Calculated properties

ScV2F11 (scandium vanadium fluoride) in #140 was studied in r2SCAN, where its largest on-site spin moment equals 0.980 μB.
A 2D sheet of vanadium diselenide was studied in LDA (VWN), where its largest on-site spin moment equals 0.757 μB.
Within PBEsol, MnCoF4 (manganese cobalt fluoride) in #65 (+1.6% uniaxial strain along [100], other dimensions held) is found to have a largest on-site spin moment of 4.488 μB, a strain energy per atom of 0.999 meV atom⁻¹ and an applied uniaxial stress (σ > 0 for tension) of 2.791 GPa.
Tl2Mn4O9 (thallium manganese oxide) in #12 was studied in PBE+U, where its largest on-site spin moment equals 3.540 μB.
BaSnRu2O6 (barium tin ruthenium oxide) in #44 was studied in HSEsol, where its largest on-site spin moment equals 1.030 μB.
Within PBE, a 2D sheet of chromium(III) chloride is found to have a largest on-site spin moment of 2.685 μB.
Within r2SCAN, KZnCrF6 (potassium zinc chromium fluoride) in #74 is found to have a largest on-site spin moment of 2.870 μB.
Ca2LuNi3O7 (calcium lutetium nickel oxide) in #47 was studied in r2SCAN, where its largest on-site spin moment equals 1.380 μB.
Within r2SCAN, La5Os3CoO16 (lanthanum osmium cobalt oxide) in #2 is found to have a largest on-site spin moment of 2.630 μB.
the Mn-Sn compound Mn3Sn in #194 (spins ferromagnetic) was studied in PBEsol, where its largest on-site spin moment equals 1.661 μB. Experiment gives Mn3Sn (P63/mmc) an ordered moment of 3 μB (for Mn, by neutron diffraction).
BaFe2HfO6 (barium iron hafnium oxide) in #123 was studied in HSE06, where its largest on-site spin moment equals 3.890 μB.
NiAs2O6 in #162 was studied in LDA, where its largest on-site spin moment equals 1.602 μB. In the lab, NiAs2O6 (P-31m) shows an ordered moment of 2.11 μB (for Ni, neutron powder diffraction).